- spinel Cr₂Se₄Zn: r2SCAN lattice constant a 10.536 Å [experiment: a = 10.44 Å (spinel)]
- orthorhombic B₄O₇Pb (Pmn2₁): AM05 lattice constant a 10.877 Å, lattice constant b 4.464 Å, lattice constant c 4.252 Å [experiment: a = 10.86, b = 4.463, c = 4.251 Å (293 K, diffraction, on the paper's own axes)]